DFT results

When SnAg2Ba2As (P-6m2) is calculated with r²SCAN, the formation energy per atom is -0.7 eV per atom.
When GaRbO2 (I-42d) is calculated with HSE06, the theoretical lowest direct bandgap is 4.862 eV.
When ZnMg3S3Te (R3m) is calculated with PET-MAD-S 1.6 (machine-learned potential), the frequency of the lowest Γ-point optical mode (negative values denote imaginary frequencies) is 86.96 cm⁻¹.
When MoKCs2BrF5 (I4mm) is calculated with HSE06, the density ρ is 3.910 g cm⁻³, the ⟨dNN⟩ is 2.376 angstrom, the cell parameter a is 6.708 angstrom, the cell length c is 10.87 angstrom, the mean shortest distance from Br to any other atom is 2.614 angstrom and the mean shortest distance from F to any other atom is 2.059 angstrom.
When CdSr5O6 (C2/m) is calculated with r2SCAN+D3(BJ)-ATM, the average volume per atom is 16 Å³/atom.
When PbCdSe2 (Pmc21) is calculated with PBEsol, the frequency of the lowest Γ-point optical mode (negative values denote imaginary frequencies) is 13.23 cm⁻¹, the ε∞ (isotropic average) is 8.271 and the isotropically averaged refractive index n(λ → ∞) is 2.876.
When Cd2Zn2STe3 (C2) is calculated with MACE-MPA-0 (machine-learned potential) (remark: without LO-TO splitting), the highest Γ-point phonon frequency is 250 cm⁻¹.
We ran r²SCAN on Al2Mn (P4/mmm) (fixed MnGa2 cell) and found that its frequency of the lowest Γ-point optical mode (negative values denote imaginary frequencies) is 211.4 cm⁻¹.
We ran r²SCAN on InZn3Zr2 (Pmm2) and found that its density ρ is 7.468 g cm⁻³, its ⟨dNN⟩ is 2.626 angstrom, its cell parameter a is 3.257 angstrom, its lattice parameter b is 4.382 angstrom, its cell length c is 7.687 angstrom and its mean distance d_avg of the 3 nearest atoms from the In site is 2.610 angstrom.
When α-Sn (Fd-3m) (biaxial ε∥ = +0.5%, (110) plane) is calculated with PBEsol (remark: without LO-TO splitting), the highest Γ-point phonon frequency is 182 cm⁻¹. In experiments on Sn (diamond cubic (alpha-Sn), Fd-3m), the highest zone-centre phonon is 198 cm⁻¹ (film, 300 K, Raman spectroscopy).
When TaTi2Mo5 (I4/mmm) is calculated with HSE06 (remark: doubtful: it includes the strain energy of another functional's geometry), the formation energy per atom is -0.1 eV per atom.
We ran GAM on α-PbO2 (Pbcn) (remark: doubtful: it includes the strain energy of another functional's geometry) and found that its formation energy per atom is -0.7 eV per atom. As measured, it has a formation enthalpy of -265.8 kJ/mol (α, 298 K).
When HBr phase III (Cmc21) (at 1 GPa) is calculated with GW (G0W0@PBE), the theoretical electronic band gap is 7.1 eV.
When NiRu2W (P4/mmm) (under uniaxial strain of +1% in the [001] direction) is calculated with r2SCAN-L, the average volume per atom is 14 Å³/atom.
We ran PBEsol on Co3VS4 (P-43m) and found that its polycrystalline longitudinal sound velocity is 4.685 km/s, its isotropic aggregate VS is 2.238 km/s and its elastic Debye temperature θD is 297.0 K.
When Li2HfO3 (Cmmm) is calculated with SevenNet-0+D3(BJ) (machine-learned potential) (remark: without LO-TO splitting), the highest Γ-point phonon frequency is 643 cm⁻¹.
We ran RPA@PBEsol on Zn2NiCo (P4/mmm) (remark: doubtful: it includes the strain energy of another functional's geometry) and found that its formation energy per atom is -0.1 eV per atom.
When InAlSb2 (P-4m2) (-0.8% biaxial strain in the (001) plane) is calculated with PBEsol, the E_strained − E_unstrained is 0.896 meV atom⁻¹ and the mean in-plane normal stress in the tension-positive convention is -0.565 GPa.
We ran PBEsol on VB2 (R-3m) (under uniaxial strain of -1.6% in the [0001] direction) and found that its N(E) within ~0.2 eV of EF is 0.184 states/eV per atom, its E_strained − E_unstrained is 4.118 meV atom⁻¹ and its tension-positive uniaxial stress is -10.16 GPa.
We ran r2SCAN+SOC on Ag2Ba2AsSb (P-6m2) and found that its formation energy per atom is -0.9 eV per atom.
We ran r2SCAN+rVV10 on SnHfSSe3 (P3m1) (P = 1.5 GPa) and found that its theoretical electronic band gap is 0.8 eV.
We ran HSE06 on GaCoCuSc (F-43m) (remark: doubtful: a missing or small moment may come from starting with too little spin, or none) and found that its c44 is 71.50 GPa.
We ran r²SCAN on LiHSe (Cc) and found that its ε∞ (isotropic average) is 3.293 and its isotropically averaged refractive index n(λ → ∞) is 1.815.
We ran PBEsol on Mo2WC3 (Cm) and found that its polycrystalline longitudinal sound velocity is 8.168 km/s, its isotropic aggregate VS is 4.918 km/s and its elastic Debye temperature θD is 746.6 K.